First-principles data

[r2SCAN+U] triclinic Cu6Ge5O14(SO4) (space group P1): heat of formation = -1.33 eV/atom
[r²SCAN] monoclinic LiY2CuSe4 (lithium yttrium copper selenide) (space group P2_1/c), (011) surface: specific surface energy = 0.41 J/m2
[r2SCAN+rVV10] tetragonal Ti2Co2SnTe (titanium cobalt tin telluride) (space group P-4m2): magnetization M = 0.00 μB/atom
[r²SCAN] orthorhombic TiFeGe2 (titanium iron germanide) (space group Pbam): largest site-resolved magnetic moment = 2.43 μ_B, magnetic polarization J = 0.00 T, absolute DOS spin polarization at EF = 0.00 %, energy of the lowest non-ferromagnetic order relative to the ferromagnetic state = -39 meV per magnetic atom
[r²SCAN] hexagonal AlTi6O3 (aluminum titanium oxide) (space group P6_3/mmc), (10-13) surface: specific surface energy = 2.06 J/m2
[r²SCAN] orthorhombic Ta8N13 (tantalum nitride) (space group Pmm2): elastic shear modulus = 101 GPa, Young's modulus E = 267 GPa
[r²SCAN] Co3Pt7Ga2 (space group Immm): computed energy gap = 0.00 eV
[r²SCAN] monoclinic Fe7Co12Si5 (iron cobalt silicide) (space group C2/m), single copper impurity atom: dilute heat of solution of Cu = -0.19 eV, enthalpy of dissolution per Cu atom at saturation = -0.19 eV, change in crystal volume on incorporating a single copper impurity = -3.5 Å³, ΔH_sol(saturation) − ΔH_sol(elemental reference) = 0.00 eV
[the study of a defect in DD-RSH-CAM (with r2SCAN+rVV10's lattice and size correction)] Sn3O4F4 (space group P2/c), interstitial H: DD-RSH-CAM donor ionization energy of interstitial hydrogen (level below EC) = 0.19 eV, depth of the deepest CTL from the closest band edge (DD-RSH-CAM functional) = 0.19 eV, E_f(H_i⁺) at the VBM (DD-RSH-CAM, relative to H2 gas) = -5.52 eV
[r²SCAN] monoclinic CaTcSiO5 (space group C2/c): elastic shear modulus = 59 GPa, Young's modulus E = 153 GPa
[r²SCAN] triclinic Cs6PtGa4S10 (cesium platinum gallium sulfide) (space group P-1): magnetization M = 0.00 μB/atom
[r2SCAN+U] triclinic PrNiF6 (praseodymium nickel fluoride) (space group P-1) (remark: 4f moments left out): largest site-resolved magnetic moment = 0.92 μ_B, magnetic polarization J = 0.00 T, energy of the lowest non-ferromagnetic order relative to the ferromagnetic state = -1 meV per magnetic atom
[r²SCAN] orthorhombic Ca3Bi2Fe2O9 (calcium bismuth iron oxide) (space group Cmc2_1): bulk modulus = 38 GPa
[HSE] monoclinic Zr(TeO3)2 (space group P2_1): computed energy gap = 5.25 eV
[r2SCAN+rVV10] orthorhombic Zn2PI (space group Pna2_1): V/N = 25.3 A^3/atom
[r²SCAN] MgCdZnAs2 (space group P42/nmc): heat of formation = -0.38 eV/atom
[the study of adsorption in HSE06 (starting from r2SCAN's structures)] LaBi2CuO4Br2 (space group C222), (010) surface: E_ads of CO (HSE06) = -0.76 eV
[HSE] Sr3Te2Br2 (space group R-3m): computed energy gap = 2.99 eV
[r2SCAN+rVV10] NaAl5Ge (space group P4/nmm): magnetization M = 0.00 μB/atom
[r²SCAN] trigonal Sc2WO6 (scandium tungsten oxide) (space group P321), (30-32) surface: specific surface energy = 1.18 J/m2
[G0W0@r2SCAN] Pb2TiO4 (space group P42/mbc), against: water: bandgap calculated with G0W0 = 2.94 eV
[r²SCAN] double perovskite Sr2CoNbO6 (space group Fm-3m), neutral point defect V_O: M_tot(with vacancy) − M_tot(pristine) = 2 μ_B
[HSE] cubic Tl3TaS4 (thallium tantalum sulfide) (space group I-43m): computed minimum direct band gap = 3.27 eV, computed band gap in the presence of spin-orbit coupling = 2.68 eV [lab value: band gap = 2.7 eV (optical absorption edge), band gap = 2.6 eV]
[r²SCAN] hexagonal Ba3FeN3 (barium iron nitride) (space group P6_3/m): bulk modulus = 38 GPa